{"compound": "monoclinic Pt2VS4Te2", "space_group": "No. 12", "system": "two-dimensional crystal, 2-layer-thick film", "method": "LDA", "near-Fermi-level density of states (DOS, window half-width ≈ 0.2 eV) [states/eV per atom]": 0.297, "largest on-site spin moment [Bohr magnetons]": 1.082}
{"compound": "CaVGe3", "space_group": "P63/mmc", "system": "(11-20) surface, 6.1 Å film", "method": "r²SCAN", "remark": "doubtful: the cells may be in different spin or electronic states, so their differences needn't come from the stated change", "work function [eV]": 4.60}
{"compound": "monoclinic SnNb2O6", "space_group": "No. 15", "method": "r²SCAN", "V/N [Å³/atom]": 13.0, "observed": "volume = 12.87 Å³/atom (diffraction)"}
{"compound": "tetragonal PdLaSi", "space_group": "No. 109", "system": "(110) facet, thickness t = 12.0 Å", "method": "HSE06", "work function [eV]": 3.53}
{"compound": "monoclinic AgMoZr6", "space_group": "No. 12", "system": "Pb dopant on a Mo site (Pb_Mo), 1 out of 4", "method": "r2SCAN+SOC", "remark": "doubtful: it includes the strain energy of another functional's geometry", "ΔE_sub [eV]": -0.80}
{"compound": "RuAl2", "space_group": "Fddd", "system": "Ga substituting for Al, 1 in 32", "method": "r²SCAN", "a-axis lattice constant [angstrom]": 4.706, "unit cell dimension b [angstrom]": 7.984, "length of lattice vector c [angstrom]": 8.781, "avg. dopant–NN distance (10 neighbors) [angstrom]": 2.648, "ΔV_atom/V_atom [%]": 0.022}
{"compound": "monoclinic HfSeTe", "space_group": "No. 8", "system": "I dopant on a Te site (I_Te) (site 4 of 5), 1 out of 10", "method": "HSEsol", "near-Fermi-level density of states (DOS, window half-width ≈ 0.4 eV) [states/eV per atom]": 0.216}
{"compound": "cubic Al4AgNi7Ti4", "space_group": "No. 215", "method": "r²SCAN", "crystallographic density Dx [g cm⁻³]": 6.540, "⟨dNN⟩ [angstrom]": 2.526, "a-axis lattice constant [angstrom]": 5.922, "mean interatomic distance between silver and its 8 nearest neighbouring atoms [angstrom]": 2.631, "mean interatomic distance between nickel and its 8 nearest neighbouring atoms [angstrom]": 2.556}
{"compound": "tetragonal Co2MgB2", "space_group": "No. 139", "system": "(100) facet, thickness t = 5.1 Å", "method": "LDA", "work function [eV]": 4.81}
{"compound": "SnSi4Ge5", "space_group": "R3m", "system": "neutral Li interstitial, 30-atom cell", "method": "HSE06", "remark": "doubtful", "near-Fermi-level density of states (DOS, window half-width ≈ 0.4 eV) [states/eV per atom]": 0.185}
{"compound": "orthorhombic ZnCdSeTe", "space_group": "No. 31", "system": "Ga dopant on a Zn site (Ga_Zn), 25% Ga doping", "method": "rVV10", "calculated HOMO-LUMO gap [eV]": 0.000}
{"compound": "NbFe8Al3", "space_group": "P3m1", "system": "neutral Al vacancy (next to 3 Al, 12 Fe and 1 Nb), 36-atom cell, from the pure elements", "method": "PBEsol", "energy of formation [eV]": 3.34}
{"compound": "hexagonal SnInSc4C2", "space_group": "No. 187", "system": "La dopant on a Sc site (La_Sc) (site 1 of 2), 1 out of 16", "method": "HSE06", "near-Fermi-level density of states (DOS, window half-width ≈ 0.4 eV) [states/eV per atom]": 0.245}
{"compound": "monoclinic Mg5P8", "space_group": "No. 12", "method": "optB88-vdW", "calculated largest gap near EF [eV]": 0.533, "calculated HOMO-LUMO gap [eV]": 0.533}
{"compound": "βII-FeLi2SiO4", "system": "Cr dopant on a Fe site (Cr_Fe), 1 out of 4", "method": "PBEsol", "ΔE_sub [eV]": -0.22}
{"compound": "Bi2Sc2Sb2Te9", "system": "neutral Sb-on-Sc antisite defect (Sb_Sc) (site 1 of 2) in a sheet, vs. pure elements, 30 atoms/cell", "method": "MS1", "remark": "doubtful: it includes the strain energy of another functional's geometry", "energy of formation [eV]": 3.06}
{"compound": "monoclinic Sb4S2SeTe3", "space_group": "No. 8", "system": "two-dimensional crystal, 1 ML", "method": "r2SCAN+D3(BJ)", "remark": "doubtful", "me* [mₑ]": 0.51}
{"compound": "Hf3Zr2MnGaSb2", "space_group": "Amm2", "method": "PET-OMat-S (machine-learned potential)", "V/N [Å³/atom]": 21.3}
{"compound": "Be2Hf", "space_group": "P6/mmm", "system": "neutral Hf vacancy, 36-atom cell", "method": "GAM", "near-Fermi-level density of states (DOS, window half-width ≈ 0.4 eV) [states/eV per atom]": 0.531}
{"compound": "monoclinic Pt3YP", "space_group": "No. 6", "system": "neutral missing Pt atom (v_Pt) (12-fold site), vs. pure elements, 30 atoms/cell", "method": "PBEsol", "energy of formation [eV]": 1.89}
{"compound": "Ca3TlN", "space_group": "Pm-3m", "system": "Cd substituting for Ca, 1 in 24", "method": "PBEsol", "remark": "doubtful", "near-Fermi-level density of states (DOS, window half-width ≈ 0.4 eV) [states/eV per atom]": 0.659}
{"compound": "triclinic RhCa3Sr", "space_group": "No. 2", "system": "(001) facet, thickness t = 21.1 Å", "method": "HSE06", "remark": "doubtful: it includes the strain energy of another functional's geometry", "surface energy σ [J/m2]": 0.44}
{"compound": "tetragonal Ni2Pt5Co2Fe", "space_group": "No. 123", "system": "(110) facet, thickness t = 3.8 Å", "method": "r²SCAN", "surface energy σ [J/m2]": 2.21}
{"compound": "monoclinic Na2Sb2Se3S", "space_group": "No. 6", "method": "LAK", "median photon energy of the optical transitions [eV]": 3.834}